Computed values

In2Ga2AsSb3 (space group Cm), at 3 GPa
functional: r2SCAN meta-GGA
remark: without LO-TO splitting
top optical phonon: 255 cm-1

PbSnTe2 (space group R3m), under uniaxial strain of -1.2% in the [1-100] direction
functional: DFT (PBEsol)
remark: without LO-TO splitting
top optical phonon: 129 cm-1
observed: unstrained Pb0.5Sn0.5Te (alloy, cubic rocksalt, Fm-3m): highest zone-centre phonon = 41.13 cm⁻¹ (300 K, inelastic neutron scattering)

CdHgZn2Te4 (space group Cm)
functional: HSE06 hybrid DFT
remark: without LO-TO splitting
top optical phonon: 173 cm-1

ordered In0.2Ga0.2Al0.6Sb (space group Imm2)
functional: PET-OMAD-S (machine-learned potential)
remark: without LO-TO splitting
top optical phonon: 333 cm-1